crystal, symmetry, system, theory, calculated smallest direct gap [eV], measured
AlGaSe3, Cmc21, "two-dimensional structure, thickness of 2 layers", GW (G0W0@r²SCAN), 3.377, -
MgCd4S3Te2, I-4m2, -, r²SCAN+D3(BJ)-ATM, 1.402, -
Ge2Sc2Te5, Cm, -, PBEsol, 0.840, -
AlCl6Sc, R3, "two-dimensional structure, thickness of 2 layers", rev-vdW-DF2, 3.753, -
GaIn2N4Sc(010) surface, Cm, film thickness 6.4 Å, HISS, 1.295, -
BiBrPo, P3m1, "two-dimensional structure, thickness of 2 layers", HSE06+D3(BJ), 0.910, -
S2SeZn3(10-10) surface, P31m, film thickness 11.5 Å, HSE06, 3.350, -
CaCu2O3, Pmmn, "(100) surface, 4.1 Å film", SG4, 0.284, -
GaInP2(11-20) surface, P3m1, film thickness 4.0 Å, HSE06@PBE, 2.705, "bulk GaInP2 (alloy, F-43m): band gap 1.9 eV (295 K)"
CaSe4Y2, Imma, -, PBEsol, 0.938, -
Ga2GeS(110) surface, I-42d, film thickness 15.8 Å, HSE06, 1.687, -
Br3InMg(010) surface, Pnma, film thickness 3.9 Å, HSEsol, 4.321, -
Al5AsNP3, Imm2, -, HSE06, 1.897, -
AsScTe, Pnma, -, HISS, 0.735, -
Ca3InN3, Cmcm, -, r2SCAN, 0.421, -
B2NP, Pmn21, "(100) surface, 4.3 Å film", HISS, 2.176, -
CdHgS3Zn, P21, -, HSE06, 1.839, -
Sb2SSeTe, C2/m, "sheet, 3 layers", HISS, 0.502, -
BrF6HgP, P1, -, HSE06+D3, 3.549, -
HgMgS3Zn(010) surface, Imm2, film thickness 8.0 Å, HSE12s, 2.584, -
γ-H4NBr, P4/nmm, "sheet, 2 layers", mBEEF, 5.290, -
BO2SeY(100) surface, Cmc21, film thickness 8.4 Å, r2SCAN, 3.058, -
Cd5Te6Zn, P31m, -, r2SCAN, 1.258, -
Ga5PSb4, Imm2, "(100) surface, 4.2 Å film", HSE06, 1.963, -